First-principles data

formula	symmetry	case	experiment	functional	remark	result
MoSeTe	-	sheet, +4.5% biaxial strain in its plane	-	WC	doubtful	D(E) averaged from about 0.2 eV below to about 0.2 eV above EF 0.293 states/eV per atom
BaPd2P2	I4/mmm	started as C2/m	-	DFT (r2SCAN)	doubtful	D(E) averaged from about 0.2 eV below to about 0.2 eV above EF 0.313 states/eV per atom
TaWS4	P-6m2	+0.8% uniaxial strain along [11-20]	-	PBE+D3(BJ)	-	D(E) averaged from about 0.2 eV below to about 0.2 eV above EF 0.388 states/eV per atom; E_strain 0.677 meV/atom; σ_uniaxial (tensile > 0) 1.638 GPa
TiPtTe4	P2/m	at 4 GPa	-	r2SCAN+D3(BJ)	-	D(E) averaged from about 0.2 eV below to about 0.2 eV above EF 0.484 states/eV per atom
AsTe	Fm-3m	-	-	DFT (r2SCAN)	-	D(E) averaged from about 0.2 eV below to about 0.2 eV above EF 0.496 states/eV per atom; ⟨vF⟩ 15.45 10⁵ m/s
GaAsS2Se2	Pm	-	-	PBE+D3(BJ)	-	D(E) averaged from about 0.2 eV below to about 0.2 eV above EF 0.490 states/eV per atom
ZrSi3C2Ge2	R3m	-	-	BLYP	-	D(E) averaged from about 0.2 eV below to about 0.2 eV above EF 0.382 states/eV per atom
Na2MnNiO4	I-4m2	-1.6% biaxial strain in the (100) plane	-	DFT (PBEsol)	-	D(E) averaged from about 0.2 eV below to about 0.2 eV above EF 0.260 states/eV per atom; DOS spin polarization near EF 24.28 %; largest atomic spin magnetic moment 3.260 μ_B; E_strain 4.441 meV/atom; half-trace of the in-plane stress tensor (compression negative) -4.436 GPa
rock-salt CdTe	-	-	-	DFT (r2SCAN)	-	D(E) averaged from about 0.2 eV below to about 0.2 eV above EF 0.333 states/eV per atom; ⟨vF⟩ 5.316 10⁵ m/s
hcp Tc	-	-	melting point 2200 °C	DFT (PBEsol)	-	D(E) averaged from about 0.2 eV below to about 0.2 eV above EF 1.083 states/eV per atom; ⟨vF⟩ 5.019 10⁵ m/s; melting temperature Tm 2500 K
CoPt3Ni2Si3	P3m1	-	-	vdW-DF-C09	-	D(E) averaged from about 0.2 eV below to about 0.2 eV above EF 0.881 states/eV per atom; DOS spin polarization near EF -62.87 %; largest atomic spin magnetic moment 1.795 μ_B
Ni	-	-	ordered moment 0.6 μB (fcc, for Ni, 0 K, neutron diffraction), plasma energy 4.9 eV; Ni (Fm-3m): product of resistivity and mean free path 18.3 10⁻¹⁶ Ω m² (film, 295 K, by Fuchs' model, Fuchs-Sondheimer fit of resistivity against thickness)	DFT (LDA)	-	D(E) averaged from about 0.2 eV below to about 0.2 eV above EF 1.694 states/eV per atom; ⟨vF⟩ 2.799 10⁵ m/s; DOS spin polarization near EF -78.51 %; largest atomic spin magnetic moment 0.627 μ_B; ħω_p (directional average) 7.188 eV; mean ρ0 × λ over crystal directions 3.830 10⁻¹⁶ Ω m²
ZrVW	Imma	-1.5% biaxial strain in the (001) plane, other dimensions held	-	DFT (PBEsol)	-	D(E) averaged from about 0.2 eV below to about 0.2 eV above EF 1.054 states/eV per atom; E_strain 10.77 meV/atom; half-trace of the in-plane stress tensor (compression negative) -6.872 GPa
WMoSiN	R3m	at 1.5 GPa	-	SCAN	-	D(E) averaged from about 0.2 eV below to about 0.2 eV above EF 0.522 states/eV per atom; ⟨vF⟩ 4.006 10⁵ m/s
Ir3Te5Se	Cm	+1.6% biaxial strain in the (010) plane	-	DFT (LDA)	-	D(E) averaged from about 0.2 eV below to about 0.2 eV above EF 0.211 states/eV per atom
HfTaNb2N4	Pmm2	-1.5% biaxial strain in the (001) plane	-	DFT (PBE)	-	D(E) averaged from about 0.2 eV below to about 0.2 eV above EF 0.314 states/eV per atom
fluorite-type CoSi2	-	at 10 GPa	-	DFT (PBE)	-	D(E) averaged from about 0.2 eV below to about 0.2 eV above EF 0.333 states/eV per atom; ⟨vF⟩ 7.589 10⁵ m/s
Co4HfAl3	Im-3m	-	-	DFT (PBE)	-	D(E) averaged from about 0.2 eV below to about 0.2 eV above EF 0.514 states/eV per atom; DOS spin polarization near EF 48.35 %; largest atomic spin magnetic moment 0.305 μ_B
InCuSn2	Pmma	on the lattice of AuCuSn2	-	DFT (PBEsol)	-	D(E) averaged from about 0.2 eV below to about 0.2 eV above EF 0.394 states/eV per atom
NbAlCoNi	Pmmm	-	-	DFT (PBEsol)	-	D(E) averaged from about 0.2 eV below to about 0.2 eV above EF 0.776 states/eV per atom; ⟨vF⟩ 3.414 10⁵ m/s
ordered Sn0.5Si0.125Ge0.375	Cm	+3% biaxial strain in the (001) plane	-	DFT (r2SCAN)	-	D(E) averaged from about 0.2 eV below to about 0.2 eV above EF 0.077 states/eV per atom; E_strain 16.14 meV/atom; half-trace of the in-plane stress tensor (compression negative) 2.912 GPa
D022 MoAl3	-	+1.6% uniaxial strain along [110], other dimensions held	-	DFT (PBE)	-	D(E) averaged from about 0.2 eV below to about 0.2 eV above EF 0.817 states/eV per atom; ⟨vF⟩ 2.850 10⁵ m/s; E_strain 3.552 meV/atom; σ_uniaxial (tensile > 0) 4.470 GPa
BaSrRu2O6	Amm2	+1.2% biaxial strain in the (001) plane	-	revTPSS	-	D(E) averaged from about 0.2 eV below to about 0.2 eV above EF 0.592 states/eV per atom
ordered Hf0.2Zr0.8N	I4/m	+3.6% biaxial strain in the (100) plane	-	DFT (PBE)	-	D(E) averaged from about 0.2 eV below to about 0.2 eV above EF 0.336 states/eV per atom; E_strain 45.55 meV/atom; half-trace of the in-plane stress tensor (compression negative) 16.19 GPa
Se	Pbam	-	-	PBE+D3(BJ)	-	D(E) averaged from about 0.2 eV below to about 0.2 eV above EF 0.473 states/eV per atom; ΔE (vs. P3221 phase) 102.7 meV/atom
HfZrSe3Te	P3m1	-	-	r2SCAN+D3(BJ)	-	D(E) averaged from about 0.2 eV below to about 0.2 eV above EF 0.133 states/eV per atom
NiAgCu2	P2/m	-	-	DFT (r2SCAN)	-	D(E) averaged from about 0.2 eV below to about 0.2 eV above EF 0.506 states/eV per atom; ⟨vF⟩ 5.079 10⁵ m/s
L12 TaRh3	Pm-3m	-	-	DFT (PBEsol)	-	D(E) averaged from about 0.2 eV below to about 0.2 eV above EF 0.519 states/eV per atom; ⟨vF⟩ 5.383 10⁵ m/s; ħω_p (directional average) 5.615 eV; mean ρ0 × λ over crystal directions 9.741 10⁻¹⁶ Ω m²
ZrTl	P4/nmm	on the lattice of ZrAg	-	DFT (PBE)	-	D(E) averaged from about 0.2 eV below to about 0.2 eV above EF 1.126 states/eV per atom; ⟨vF⟩ 3.007 10⁵ m/s
ZrCu2Au	Fm-3m	-	-	DFT (LDA)	-	D(E) averaged from about 0.2 eV below to about 0.2 eV above EF 0.599 states/eV per atom; ⟨vF⟩ 4.587 10⁵ m/s
MoReSe4	-	sheet	-	DFT (r2SCAN)	-	D(E) averaged from about 0.2 eV below to about 0.2 eV above EF 0.455 states/eV per atom
Sn	Fm-3m	-	-	DFT (r2SCAN)	-	D(E) averaged from about 0.2 eV below to about 0.2 eV above EF 0.507 states/eV per atom; ⟨vF⟩ 15.73 10⁵ m/s